We ran r2SCAN+rVV10 on PbGeTe2 [R-3m] and found that its volume is 30.1 Å³/atom.

We ran r²SCAN on Ca2IrGa12 [P4/mmm] and found that its volume is 19.2 Å³/atom.

When SrCa2CdBr8 [P2/m] is calculated with r2SCAN+rVV10, the volume is 32.3 Å³/atom.

When MoMn2P [Cmcm] is calculated with r²SCAN, the volume is 12.9 Å³/atom.

We ran r²SCAN on U3Fe4Ge4 [Immm] and found that its volume is 17.7 Å³/atom.

When Sm5Ru19P12 [P-62m] is calculated with r²SCAN, the volume is 15.0 Å³/atom.

Measurements on CuSO4·5H2O (P-1) find a volume of 8.54 Å³/atom (100 K, diffraction). When blue vitriol (CuSO4·5H2O) is calculated with r2SCAN+rVV10, the volume is 8.3 Å³/atom.

We ran r2SCAN+U+rVV10 on Rb2CdCrCl6 [I4/mmm] and found that its volume is 26.4 Å³/atom.

We ran r²SCAN on Sc2Zn15Al2 [R-3m] and found that its volume is 15.1 Å³/atom.

We ran r²SCAN on CaPt4Tl [F-43m] and found that its volume is 18.6 Å³/atom.

When U2NpO6 [P-3m1] is calculated with r2SCAN+U, the volume is 13.6 Å³/atom.

When Hf2Ru5GaB2 [P4/mbm] is calculated with r²SCAN, the volume is 13.2 Å³/atom.

When CaPd5B2 [Immm] is calculated with r²SCAN, the volume is 14.4 Å³/atom.

We ran r²SCAN on VNi14Sb [P4/mmm] and found that its volume is 11.2 Å³/atom.

When Sc3Cu4Ge2Si2 [Immm] is calculated with r²SCAN, the volume is 15.4 Å³/atom.

We ran r²SCAN on Ba3Cr2H12 [P-3m1] and found that its volume is 13.9 Å³/atom.

When Dy2Sb5 [P21/m] is calculated with r2SCAN+rVV10, the volume is 28.0 Å³/atom.

When Ni14GaAl [P4/mmm] is calculated with r²SCAN, the volume is 10.8 Å³/atom.

We ran r²SCAN on CaLa2Zn [P4/mmm] and found that its volume is 34.0 Å³/atom.

We ran r²SCAN on Mg2In [P-1] and found that its volume is 22.5 Å³/atom.

When ScPt2B [P6222] is calculated with r²SCAN, the volume is 15.1 Å³/atom.

As measured, C6H8ClN3O5 (P-1) has a volume of 10.70 Å³/atom (298 K, diffraction). When C6H8ClN3O5 [P-1] is calculated with r2SCAN+rVV10, the volume is 9.6 Å³/atom.

We ran r²SCAN on Hf3Mo2Au [P4/mmm] and found that its volume is 18.5 Å³/atom.

When La3Pt2Ga9 [Immm] is calculated with r²SCAN, the volume is 19.9 Å³/atom.

When C15H15NSe2 [P-1] is calculated with r2SCAN+rVV10, the volume is 9.8 Å³/atom.

When K8OI3Br3 [R-3m] is calculated with r2SCAN+rVV10, the volume is 39.6 Å³/atom.

When CrRh6Cu [P4/mmm] is calculated with r²SCAN, the volume is 13.4 Å³/atom.

When Cs2KPuI6 [Fm-3m] is calculated with r2SCAN+rVV10, the volume is 50.6 Å³/atom.

When K2PdVSe4 [Fddd] is calculated with r2SCAN+rVV10, the volume is 26.7 Å³/atom.

When BaCuGaP2 [C2/m] is calculated with r²SCAN, the volume is 22.3 Å³/atom.

When Nb6Pd5Au [Immm] is calculated with r²SCAN, the volume is 16.3 Å³/atom.

When BiInSnBr6 [P-31c] is calculated with r2SCAN+rVV10, the volume is 36.8 Å³/atom.